{"formula": "Mg₄NiRhPd₂Sb₄", "sg": "I222", "xc": "DFT (PBEsol)", "volume [Å3/atom]": 19.4}
{"formula": "FeCo₅Pd", "sg": "R3m", "case": "-2.4% uniaxial deformation along [11-20]", "xc": "DFT (PBEsol)", "lattice parameter a [Å]": 2.533, "unit cell dimension c [Å]": 42.92, "ρ_calc [g/cm³]": 9.713, "mean distance to the closest neighbouring atom [Å]": 2.438, "min. Co–1NN distance [Å]": 2.420, "longest Co–neighbour distance in the first coordination sphere [Å]": 2.641}
{"formula": "Sr₃Ru₂O₇", "sg": "I4/mmm", "xc": "TPSS", "density of electronic states g(E) within roughly 0.4 eV on either side of the Fermi level [states/eV per atom]": 0.326, "spin polarization around the Fermi energy [%]": -51.45, "maximum local spin moment [μ_B]": 1.384}
{"formula": "Fe4NiGa2", "sg": "R-3m", "xc": "optB88-vdW", "net magnetization [μB/atom]": 1.17}
{"formula": "Cs₂PdTeO₆", "sg": "P-3m1", "xc": "DFT (PBEsol)", "remark": "without LO-TO splitting", "maximum zone-center phonon frequency (no LO-TO splitting) [cm⁻¹]": 675}
{"formula": "BiSbS₄", "sg": "P1", "xc": "r2SCAN+D3(BJ)", "lattice parameter a [Å]": 3.965, "lattice parameter b [Å]": 8.037, "unit cell dimension c [Å]": 9.517, "ρ_calc [g/cm³]": 5.334, "mean distance to the closest neighbouring atom [Å]": 2.380}
{"formula": "Sc₃Au₂Ga", "sg": "P4/mmm", "xc": "DFT-LDA", "calculated energy band gap [eV]": 0.00}
{"formula": "Rb₂CdPb", "sg": "Cmcm", "xc": "r2SCAN meta-GGA", "volume [Å3/atom]": 43.0}
{"formula": "Y₂Ir₂Co", "sg": "Immm", "xc": "N12", "net magnetization [μB/atom]": 0.20}
{"formula": "Hf₂V₃Cu", "sg": "R-3m", "xc": "GAM", "density of electronic states g(E) within roughly 0.2 eV on either side of the Fermi level [states/eV per atom]": 1.171}
{"formula": "BN", "sg": "P-6m2", "xc": "r2SCAN+rVV10", "calculated energy band gap [eV]": 4.89, "observed": "optical gap 6.04 eV (deep-UV cryogenic micro-photoluminescence of the exciton)"}
{"formula": "Ir₂Co₄PtGeSi₄", "sg": "I4mm", "xc": "r2SCAN meta-GGA", "density of electronic states g(E) within roughly 0.4 eV on either side of the Fermi level [states/eV per atom]": 0.332, "spin polarization around the Fermi energy [%]": -13.71, "maximum local spin moment [μ_B]": 0.882}